Simulation summary

Calculations on a (010)-oriented surface of Y2GeP (space group Cmcm, No. 63) with r2SCAN yield a surface energy γ of 0.98 J m⁻².

With r2SCAN, we obtain for Sc4P3Se (space group Cmmm, No. 65) a mean atomic volume of 19.1 Å3/atom.

Calculations on zinc-blende GaAs (space group F-43m) with HSE06 yield a theoretical minimum vertical gap between the valence and conduction bands of 1.36 eV and a theoretical energy gap including spin-orbit interaction of 1.24 eV. Experiment gives it a band gap of 1.42 eV (sphalerite, 298 K) and a band gap of 1.4 eV (zincblende).

With HSE06, we obtain for SnC2O4 (space group C2/c, No. 15) a theoretical minimum vertical gap between the valence and conduction bands of 3.84 eV.

With r2SCAN, we obtain for Sr2FeN2 (space group P-1) (remark: the magnetic order is undecided) a magnetization M of 0.08 Bohr magnetons per atom.

Calculations on PdIr2F9 (space group P-1) with r2SCAN yield an incompressibility of 51 GPa.

With r²SCAN+rVV10, we obtain for monoclinic Ba2MgSi2O7 a density ρ of 4.39 g/cm3, an energy relative to the most stable decomposition products of -14 meV per atom and a cohesive energy of 6.25 eV atom⁻¹. As measured, Ba2MgSi2O7 (phase not stated) has a density of 4.26 g/cm³ (Eu-doped).

With r2SCAN, we obtain for Ti3Nb (space group Pmmn, No. 59) a mean atomic volume of 17.4 Å3/atom.

Calculations on AgGaS2 (space group I-42d) (temperature: 300) with Boltzmann equation in PET-MAD, on a structure that the potential relaxed and DFT didn't yield a relative weight of the Wigner coherence term in κ_lat at 300 K (BTE with an ML interatomic potential) of 14.00 %, a fractional four-phonon scattering rate Γ4/Γ_tot of heat-carrying phonons at 300 K from the Boltzmann transport equation (BTE) using an ML interatomic potential of 30.8 %, a thermal-conductivity-weighted median phonon mean free path at 300 K from the BTE with a machine-learning interatomic potential of 8.8 nm, a MLIP lattice thermal conductivity in the a direction at 300 K from the phonon BTE of 0.90 W/m·K, a bb component of the lattice thermal conductivity tensor at 300 K (BTE with MLIP force constants) of 0.90 W/m·K and a c-axis lattice thermal conductivity at 300 K from the Boltzmann transport equation with a machine-learned potential of 0.87 W/m·K. Experimentally, it has a thermal conductivity of 1.5 W/(m K) (in the basal plane, 300 K) and a thermal conductivity of 1.4 W/(m K) (along c, 293 K).

Calculations on Nd2MnPdO6 (space group P21/c, No. 14) (temperature: 300) with Boltzmann equation in r²SCAN+U (remark: without scattering by spins) yield a Tr(κph)/3 at 300 K from the phonon Boltzmann equation at the r2SCAN+U level of 4.80 W/m·K, a minimum over directions of the lattice thermal conductivity κl at 300 K from Boltzmann transport using r2SCAN with a Hubbard U correction of 4.54 W/m·K and a ratio of maximum to minimum directional lattice thermal conductivity at 300 K from the Boltzmann transport equation with r2SCAN+U of 1.13.

With r2SCAN, we obtain for Tm5URu6 (space group Immm, No. 71) an incompressibility of 140 GPa.

With r²SCAN+rVV10, we obtain for a (100)-oriented surface of Si2BP (space group I-42d, No. 122) a surface energy γ of 1.89 J m⁻².

Calculations on K2VS2F (space group P-3m1, No. 164) with r²SCAN+rVV10 (remark: the magnetic order is undecided) yield a site magnetic moment (max.) of 1.79 μ_B, a saturation magnetization of 0.00 T and an energetic preference for ferromagnetism over the lowest-lying alternative ordering of 0.0 meV per magnetic atom.

Calculations on SrRh4Si3 (space group P4/mmm, No. 123) with r2SCAN yield a transport spin polarisation Pt (negative for minority spin) of 0.00 %, a lowest Drude plasma frequency in any crystal direction of 4.24 eV, a highest Drude plasma frequency along any direction of 4.32 eV, a ρλ product of 16.6 10⁻¹⁶ Ω m², a best-axis resistivity scaling figure of merit ρ0 × λ of 15.9 10⁻¹⁶ Ω m² and a resistivity–mean free path product along the least favorable axis of 17.0 10⁻¹⁶ Ω m².

Calculations on GaGeO3 (space group P-31m) with Boltzmann equation in r²SCAN yield a fraction of the phonon thermal conductivity carried by interband tunneling at 300 K (r2SCAN BTE) of 1.58 %, a max/min LTC anisotropy at 300 K (DFT-r2SCAN + BTE) of 1.49, a lowest directional κL at 300 K (r2SCAN) of 20.09 W/m·K, a mean ratio of phonon line width to phonon frequency at 300 K (DFT-BTE, r2SCAN) of 1.28 % and a mean κ_lat at T = 300 K obtained by solving the phonon Boltzmann equation with r2SCAN force constants of 26.68 W/m·K.

With r2SCAN, we obtain for HoCoO3 (space group Pnma) a density ρ of 8.95 g/cm3 and an energy relative to the most stable decomposition products of -22 meV per atom.

Calculations on Ti2SiAs3 (space group P-4m2, No. 115) with r2SCAN yield a shear modulus G of 75 GPa and a tensile modulus of 187 GPa.

With HSE06+D3, we obtain for Ag2SnTeS2 (space group Cmc21) a magnetization M of 0.00 Bohr magnetons per atom.

With r²SCAN+U with independent particles and r²SCAN+U's gap, where absorption reaches 1 per μm, we obtain for BaCuV2O7 (space group Pnma, No. 62) (remark: by direct transitions alone, 0.39 eV above the indirect gap) an optical absorption edge taken at α = 1 μm⁻¹ of 2.60 eV.

With G0W0 with spin-orbit coupling, we obtain for Ba4Nb2O9 (space group P-3c1, No. 165) a theoretical VBM–CBM gap of 5.41 eV.

With harmonic phonons (r²SCAN+U, with PBEsol+U's Born charges), we obtain for alpha-Cu3V2O8 (element: O) an RMS displacement of O along one axis at 0 K (r2SCAN+U) of 0.0601 Å and an RMS displacement of O along one axis at 298 K (r2SCAN+U) of 0.104 Å.

With r2SCAN, we obtain for SrNi6Ge4 (space group P-6m2, No. 187) an incompressibility of 144 GPa.

Calculations on Ba2V3O8(OH) (space group P21/m) with r²SCAN+U yield a mean atomic volume of 13.7 Å3/atom. Experimentally, it has a volume of 13.62 Å³/atom (293 K, diffraction).

With r²SCAN+rVV10, we obtain for TbS2 (space group P4/nmm, No. 129) a density ρ of 6.28 g/cm3, an energy relative to the most stable decomposition products of 68 meV per atom and a total density of states (TDOS) at EF of 0.13 per eV per atom.

Calculations on MgTiIn2 (space group P4/mmm, No. 123) (gap: HSE06) with r²SCAN, with independent particles yield a layer thickness d (OD = 3, λ = 193 nm) of 47 nm, a film n at 193 nm of 0.62 and a 193 nm k value of the film of 2.45.

With r²SCAN's bands fitted to HSE06's (with spin-orbit coupling), we obtain for rock-salt BaPo an E_CBM − E_VBM of the bands used (HSE06+SOC) of 1.30 eV.

With Boltzmann transport at a constant relaxation time (r²SCAN's bands fitted to HSE06's, with spin-orbit coupling), we obtain for pyrite-type CdSe2 (space group Pa-3, No. 205) (temperature: 600, bands: hse06, doping: 19) a CRTA Seebeck coefficient α at nh = 10¹⁹ cm⁻³ and T = 600 K of 419 uV/K, a hole conductivity effective mass at 600 K and a carrier concentration of 10¹⁹ cm⁻³ of 0.49 m₀, a Nv*K* (p-type, 10¹⁹ cm⁻³, 600 K) of 4.3, a p-type PF_max (600 K, τ = 10 fs) of 35.0 μW/(cm K²), a peak thermoelectric power factor (PF) for holes along the most favourable axis at 600 K with a constant relaxation time of 10 fs of 35.0 μW/(cm K²) and a p-type power factor anisotropy at 600 K (best-axis peak over worst-axis value at the same doping) of 1.0.

With r2SCAN, we obtain for orthorhombic CaTiO3 (space group Pnma) (temperature: 300) a κph ∥ c (300 K, BTE, r2SCAN) of 3.20 W/m·K. When CaTiO3 (Pnma) is measured, the thermal conductivity is 4.7 W/(m K) (298 K).

With Boltzmann equation in PET-MAD, on a structure that the potential relaxed and DFT didn't, we obtain for Lu2Hf2O7 (space group C2/m, No. 12) (temperature: 300) an average phonon broadening relative to mode frequency at 300 K from the BTE with a machine-learning force field of 8.48 %.

Calculations on spinel Ag2MoO4 with r²SCAN+rVV10 yield an incompressibility of 92 GPa.

Calculations on NaSr7Ru2O12 (space group R32, No. 155) with r2SCAN yield a density ρ of 5.39 g/cm3, an energy relative to the most stable decomposition products of 8 meV per atom, a cohesive energy of 5.24 eV atom⁻¹ and a total density of states (TDOS) at EF of 0.20 per eV per atom.

Calculations on ThCo2Ni3 (space group Cmmm, No. 65) with r2SCAN yield a heat of formation of -0.24 eV atom⁻¹.